Computed values

compound, space group, system, theory, remark, result, experiment
InAlPSb, "Pmm2, no. 25", external pressure of 2 GPa, PBE, -, mean density of states in a window of roughly ±0.2 eV centred on EF 0.357 states/eV per atom, -
NiAg₂In, "P3m1, no. 156", external pressure of 6 GPa, PBEsol, -, volumetric change -4.824 %, -
alpha-tin, "Fd3̄m, no. 227", (001)-plane biaxial strain: -1.5%, PBEsol, without LO-TO splitting, ω_max(Γ) 187 1/cm, "Sn (diamond cubic (alpha-Sn), Fd-3m): highest zone-centre phonon = 198 cm⁻¹ (film, 300 K, Raman spectroscopy)"
Pb₂TiHfO₆, "P4/mmm, no. 123", -, PBEsol, -, formation energy -2.50 eV/atom, -
ordered Hf₀.₅Zr₀.₅O₂, "P2₁/m, no. 11", uniaxially strained by +1% along [100], PBEsol, -, longest Hf–neighbour distance in the first coordination sphere 2.059 Å; mean lateral strain ε_lat -0.108 %, -
CrMoN₂, "P3m1, no. 156", -, PET-OMat-S (machine-learned potential), -, average volume per atom 9.2 A^3/atom, -
AuSbS₂, "P4mm, no. 99", -, PBE+D3(BJ), -, mean density of states in a window of roughly ±0.2 eV centred on EF 0.230 states/eV per atom; mean carrier speed at the Fermi energy 10.47 10⁵ m/s, -
Pd2NiCd, Pmm2, spins ferromagnetic, TPSS, -, theoretical E_gap 0.00 eV, -
BaMnO₂S, "P4/mmm, no. 123", using the BaTiO₂S cell parameters, PBEsol, -, mean density of states in a window of roughly ±0.2 eV centred on EF 0.675 states/eV per atom; electron spin polarization in an energy window around EF 54.70 %; largest local magnetic moment (spin contribution) 3.117 Bohr magnetons, -
wurtzite beryllium selenide, -, -, GFN1-xTB (tight binding), -, arithmetic mean of the Voigt and Reuss shear moduli 69.37 GPa; Young's modulus E in the Hill approximation 165.1 GPa; stiffness matrix element C11 187.9 GPa; stiffness matrix element C12 48.63 GPa; stiffness matrix element C13 26.41 GPa; stiffness matrix element C33 219.9 GPa, -
LaMnRuSi₂, "I4̄m2, no. 119", uniaxially strained by +1.5% along [100], PBEsol, -, net magnetization 0.50 μ_B/atom, -
MnSe, P63/mmc, -, PET-OMat-S (machine-learned potential), not the ground state, average volume per atom 19.1 A^3/atom, MnSe (P63mc): volume = 24.70 Å³/atom (diffraction)
WAg, "Pm3̄m, no. 221", -, PBEsol, -, ρ 15.12 g/cm^3; average nearest-neighbor distance ⟨dNN⟩ 2.750 Å; lattice parameter along the a axis 3.176 Å; closest interatomic contact involving tungsten 2.750 Å, -
InBiSTe2, -, sheet, PBE, doubtful, CBM depth below vacuum 5.38 eV, -
SbAlO₃, "P4mm, no. 99", using the SbFeO₃ cell parameters, LDA, -, me* 0.33 m_0, -
Sm₂Co₁₂P₇, "P6̄, no. 174", -, PBE, -, formation energy -0.78 eV/atom, -
BaSrZr₂O₆, "P4/mmm, no. 123", (001)-plane biaxial strain: -1.5%, HSE06@PBE, -, theoretical E_gap 5.12 eV, -
TiHf₂NbC₄, "C2/m, no. 12", -, r2SCAN, -, "lattice parameter along the a axis 10.62 Å; unit cell dimension b 3.200 Å; unit-cell parameter c 5.538 Å; ρ 9.783 g/cm^3; average nearest-neighbor distance ⟨dNN⟩ 2.240 Å; ∠(a, c) of the conventional cell 100.0 deg", -
Ti₄PdNi₃Si₄, "Pm, no. 6", -, r2SCAN+rVV10, -, mean density of states in a window of roughly ±0.4 eV centred on EF 0.460 states/eV per atom, -
LiNiGa2, Fm-3m, -, vdW-DF2, without LO-TO splitting, ω_max(Γ) 309 1/cm, -
LuWAs3, R-3c, -, PBEsol, -, lattice parameter along the a axis 7.168 Å; unit-cell parameter c 13.96 Å; ρ 9.359 g/cm^3; average nearest-neighbor distance ⟨dNN⟩ 2.560 Å; shortest As–neighbor distance in the first coordination shell 2.500 Å; longest As–neighbour distance in the first coordination sphere 2.799 Å, -
Pb2ZrSnO6, Cm, -1.2% biaxial strain in the (001) plane, PBEsol, -, longest O–neighbour distance in the first coordination sphere 2.211 Å; strain component in the direction normal to (001) 1.180 %, -
GeSiC, "Imm2, no. 44", (001)-plane biaxial strain: -1%, PET-OMat-S (machine-learned potential), -, average volume per atom 14.3 A^3/atom, -
GeSi₄C₄Sn, "R3m, no. 160", (0001)-plane biaxial strain: -0.8%, PBE, -, average volume per atom 13.2 A^3/atom, -